Calculated properties

- RuTiCN in No. 186, at a pressure of 6 GPa: PET-OMAD-S (machine-learned potential) volume 9.7 Å3/atom
- HgCdSe2 in P3m1: MS2 volume 29.0 Å3/atom
- Li<sub>3</sub>Fe<sub>3</sub>PdO<sub>8</sub> in No. 166, ε<sub>biax</sub> = +1.6% in the (0001) plane: r2SCAN volume 10.0 Å3/atom
- C15 ScAl2 in Fd-3m: PBEsol density of electronic states g(E) within roughly 0.2 eV on either side of the Fermi level 0.615 states/eV per atom, Hill shear modulus 74.55 GPa, isotropic Young's modulus in the Voigt–Reuss–Hill (VRH) scheme 176.3 GPa, elastic stiffness constant C<sub>11</sub> 197.1 GPa, elastic stiffness constant C<sub>12</sub> 40.24 GPa, elastic stiffness constant C<sub>44</sub> 72.09 GPa
- Ga<sub>2</sub>In<sub>2</sub>SeTe<sub>5</sub>, two-dimensional structure: PW91 (remark: doubtful) VBM depth below vacuum 4.05 eV
- PdFe in No. 187: EAM (force field) elastic stiffness constant C<sub>44</sub> 36.25 GPa, VRH Poisson's ratio 0.367, v<sub>L</sub> (polycrystal) 4.685 km s⁻¹, transverse elastic wave velocity in the polycrystal 2.145 km s⁻¹, θ<sub>D</sub> from elastic constants 303.7 K
- In<sub>3</sub>AlN<sub>4</sub> in No. 6, ε<sub>biax</sub> = -1.5% in the (100) plane: optB88-vdW harmonic average of the effective mass of holes over crystal directions 0.184 mₑ
- Li<sub>3</sub>In in No. 225: PBE+D3 volume 17.8 Å3/atom
- SnSiGe2 in P3m1, +3% uniaxial strain along [1-100], other dimensions held: GFN1-xTB (tight binding) strain energy per atom 6.990 meV/atom, σ (uniaxial, tension positive) 2.830 GPa
- TaNbC<sub>2</sub> in No. 174, ε<sub>biax</sub> = -2.4% in the (0001) plane: PBEsol (remark: doubtful: the cell may not be fully relaxed) lattice parameter c 6.106 angstrom, density 10.70 g/cm^3, ⟨d<sub>NN</sub>⟩ 2.143 angstrom, shortest Ta–X distance (X in the first shell) 2.131 angstrom, maximum first-shell Ta–neighbour separation r<sub>max</sub> 2.166 angstrom, strain along the (0001) plane normal 1.717 %
- SnBiSbTe<sub>4</sub>, two-dimensional structure, biaxial in-plane strain ε = -1.5%: PBE VBM depth below vacuum 4.91 eV
- InGaAlP<sub>3</sub> in No. 8, ε<sub>biax</sub> = +1.5% in the (100) plane: HSE06@PBE calculated VBM–CBM gap 2.05 eV
- ilmenite-type ZnSnO<sub>3</sub>: PBE volume 11.9 Å3/atom
- wurtzite CdS in No. 186: PBE volume 26.1 Å3/atom [experimental value: volume 25.12 Å³/atom (diffraction)]
- HgZnS2 in P3m1, +1.6% uniaxial strain along [0001], other dimensions held: HSE06@PBE calculated VBM–CBM gap 1.21 eV
- Mg2Cd2HgSe5 in P3m1: HSE06@PBE calculated VBM–CBM gap 0.99 eV
- GdMn6Ge6 in P6/mmm: PBE+U a-axis lattice constant 5.188 angstrom, lattice parameter c 8.190 angstrom [experimental value: a = 5.242, c = 8.184 Å]
- TaS<sub>2</sub>, two-dimensional structure, biaxial in-plane strain ε = +1.5%: PBEsol minimum optical phonon frequency ω<sub>min</sub> at the Γ point (imaginary modes negative) 219.7 cm^-1
- MgCd2ZnS4 in P3m1, +2% uniaxial strain along [1-100]: r2SCAN a-axis lattice constant 4.080 angstrom, lattice parameter c 13.15 angstrom, density 3.933 g/cm^3, ⟨d<sub>NN</sub>⟩ 2.442 angstrom, shortest Zn–X distance (X in the first shell) 2.332 angstrom, maximum first-shell Zn–neighbour separation r<sub>max</sub> 2.456 angstrom
- ScBi<sub>2</sub>FeO<sub>6</sub> in No. 146: rSCAN largest local magnetic moment (spin contribution) 4.087 μ_B
- CaHfTa<sub>2</sub>O<sub>8</sub> in No. 3: PET-OMAD-S (machine-learned potential) volume 12.2 Å3/atom
- TaGe in No. 216: WC+SOC density of electronic states g(E) within roughly 0.2 eV on either side of the Fermi level 0.867 states/eV per atom, avg. Fermi velocity v<sub>F</sub> 3.540 10⁵ m/s
- RuCu in No. 156: PBEsol density of electronic states g(E) within roughly 0.2 eV on either side of the Fermi level 1.073 states/eV per atom
- V<sub>6</sub>As<sub>5</sub>P in No. 189, at a pressure of 1.5 GPa: SevenNet-0 (machine-learned potential) volume 14.8 Å3/atom
- HfNbTa<sub>2</sub>Mo<sub>4</sub> in No. 123: PBEsol density of electronic states g(E) within roughly 0.2 eV on either side of the Fermi level 0.904 states/eV per atom
- FeAsS in P21/c, +4.5% shear strain between [100] and [010]: rSCAN electron effective mass m* 2.92 mₑ
- B3Al2Sb5 in C2: PBE static dielectric constant ε<sub>0</sub> 14.3
- Sc<sub>3</sub>CoC<sub>4</sub> in No. 71: SCAN density of electronic states g(E) within roughly 0.2 eV on either side of the Fermi level 0.348 states/eV per atom
- LiLaVAs<sub>2</sub> in No. 47, +3.6% (100) biaxial strain, out-of-plane dimension fixed: PET-OMat-S (machine-learned potential) strain energy per atom 21.56 meV/atom, direction-averaged in-plane stress σ<sub>ip</sub> (positive for tension) 4.466 GPa
- LaPt2GeSi in Pmm2, +1.5% biaxial strain in the (100) plane: PBEsol density of electronic states g(E) within roughly 0.2 eV on either side of the Fermi level 0.547 states/eV per atom, strain energy per atom 6.049 meV/atom, direction-averaged in-plane stress σ<sub>ip</sub> (positive for tension) 3.453 GPa
- InAl<sub>3</sub>N<sub>4</sub> in No. 8, uniaxial strain ε = +1.5% along [010]: r2SCAN maximum first-shell N–neighbour separation r<sub>max</sub> 2.126 angstrom, average strain perpendicular to the loading direction -0.382 %
- La<sub>3</sub>Ti<sub>2</sub>N<sub>3</sub>O<sub>4</sub> in No. 119, uniaxial strain ε = -1.5% along [001]: PBE calculated direct band gap 0.917 eV